Computed values

LDA gives a (010)-oriented orthorhombic Ta2NbC3 surface (Immm) (d_slab = 9.0 Å) a work function of 3.98 eV.

Measurements on C (graphene, P63/mmc) find a work function of 4.6 eV (monolayer). rev-vdW-DF2 predicts that a two-dimensional structure of rhombohedral graphite (carbon) (R-3m) (3 ML) (remark: doubtful) has a work function of 4.46 eV.

Experimentally, Ag (Fm-3m) has a work function of 4.7 eV (mean of literature values). LDA gives a (0001)-oriented 2H-elemental silver surface (d_slab = 11.8 Å) a work function of 4.93 eV.

r2SCAN gives the (100) surface of Nb2V2CN3 (Imm2) (4.3 Å film) (remark: doubtful: the cell isn't fully relaxed) a work function of 3.96 eV.

PBE predicts that a (10-10)-oriented trigonal Hf2ZrCN2 surface (P-3m1) (d_slab = 8.4 Å) has a work function of 3.82 eV.

In experiments on FeSe (P4/nmm), the work function is 5.05 eV (on the (001) face, by laser photoemission, on a cleaved crystal). RPBE predicts that a two-dimensional structure of tetragonal ferrous selenide (P4/nmm) (1L) (remark: doubtful) has a work function of 4.24 eV.

WC predicts that a (110)-oriented cubic ZnPb surface (Pm-3m) (d_slab = 15.5 Å) has a work function of 3.84 eV.

In the lab, ZrN (Fm-3m) shows a work function of 3.9 eV. PBE gives the (001) surface of rock-salt ZrN (Fm-3m) (6.9 Å film) a work function of 2.23 eV.

revPBE predicts that the (110) surface of WGeSi (I4mm) (7.0 Å film) has a work function of 4.45 eV.

WC predicts that the (110) surface of V2N (I41/amd) (7.0 Å film) has a work function of 3.62 eV.

Experimentally, the (111) surface of Pd (Fm-3m) has a work function of 5.55 eV ((111) face). r2SCAN+SOC gives a (111)-oriented cubic palladium surface (Fm-3m) (d_slab = 4.5 Å) a work function of 5.20 eV.

PBEsol gives a (010)-oriented orthorhombic BaPd2SbBi surface (Pmm2) (d_slab = 12.2 Å) a work function of 3.51 eV.